Simulation summary

[HISS] YFe₄As₂ in #136, (100)-oriented surface, 10.7 Å thick film (remark: doubtful: it includes the strain energy of another functional's geometry): surface energy per unit area = 1.4 J m-2
[PET-OMat-S (machine-learned potential)] BaHfP₂ in #166, (11-20)-oriented surface, 7.8 Å thick film: surface energy per unit area = 0.7 J m-2
[HSE06] Pd₅AuIn₂ in #139, V_{Pd}⁰ (next to 2 Au, 4 In and 6 Pd), 32-atom supercell: density of electronic states g(E) within roughly 0.4 eV on either side of the Fermi level = 0.250 states/eV per atom
[HSE06] cubic barium disilicide: formation energy from the elements = -0.4 eV per atom [experiment: BaSi2 (Pnma): formation enthalpy = -140 kJ/mol (powder, Knudsen effusion vapour pressures)]
[WC] Y₄Rh in #122, Pd_{Rh}, 1/6 substitution: density of electronic states g(E) within roughly 0.4 eV on either side of the Fermi level = 1.239 states/eV per atom, net spin magnetisation per cell = 0.025 μB, highest spin magnetic moment among all atomic sites = 0.002 μB
[r2SCAN] Pd2CuIn4 in R-3m, (10-11) surface, 10.9 Å film: surface energy per unit area = 0.8 J m-2
[LDA] Mg2Ir2LiZn3 in C222 (remark: doubtful: it includes the strain energy of another functional's geometry): formation energy from the elements = -0.3 eV per atom
[r2SCAN] boron monoselenide, Si_{B} in a sheet, 1/32 substitution: net spin magnetisation per cell = 1 μB, highest spin magnetic moment among all atomic sites = 0.052 μB
[PBEsol] Sn₄S₅ in #87, (001)-oriented surface, 11.1 Å thick film: computed bandgap energy = 0.0 eV
[GLLB-SC] Mg4Ga2BiSbN8 in Pm: computed bandgap energy = 1.4 eV
[WC] Ca₉Ag₁₈CdGa₁₇ in #107: density of electronic states g(E) within roughly 0.4 eV on either side of the Fermi level = 0.484 states/eV per atom
[HSE06] NbW in Fd-3m, (111) surface, 11.1 Å film: density of electronic states g(E) within roughly 0.2 eV on either side of the Fermi level = 0.756 states/eV per atom
[rVV10] indium(III) sulfide in #55, freestanding sheet, 1L: cleavage energy E_cl = 0.4 J m-2
[LDA] In₅PAs₃Sb in #44, (010)-oriented surface, 8.7 Å thick film (remark: doubtful: it includes the strain energy of another functional's geometry): surface energy per unit area = 0.6 J m-2
[r2SCAN] Al3B3As4Sb2 in P3m1, S substituting for As (site 2 of 4), 1 in 12: ΔE_sub = 0.0 eV
[r²SCAN+D3(BJ)] 1T-palladium diselenide: volume per atom = 20 Å³ per atom [experiment: PdSe2 (Pbca): volume = 21.20 Å³/atom (diffraction)]
[LDA] In₃SeF₇, freestanding sheet (remark: doubtful): VBM depth below vacuum = 7.7 eV
[HSE06] Co4PtNiAl2 in C2/m: density of electronic states g(E) within roughly 0.4 eV on either side of the Fermi level = 0.335 states/eV per atom, spin polarisation near the Fermi level = -22.06 %, highest spin magnetic moment among all atomic sites = 2.067 μB
[r2SCAN] ordered ZnSe₀.₄Te₀.₆ in #44: unit-cell edge length a = 4.204 Å, lattice constant b = 21.03 Å, c-axis length = 5.911 Å
[PBEsol] Al₂VO₅ in #63: computed bandgap energy = 0.0 eV
[HSE06] AuCu4Ag2In2 in C2/m: density of electronic states g(E) within roughly 0.4 eV on either side of the Fermi level = 0.228 states/eV per atom
[HSE06] RuOs₂P₁₂ in #2: median optical transition energy = 5.128 eV
[r2SCAN] Tl₂HgBr₄ in #12, (001)-oriented surface, 7.4 Å thick film: surface energy per unit area = 0.1 J m-2
[HSE06] RhZn₂Ga in #194: density of electronic states g(E) within roughly 0.2 eV on either side of the Fermi level = 0.369 states/eV per atom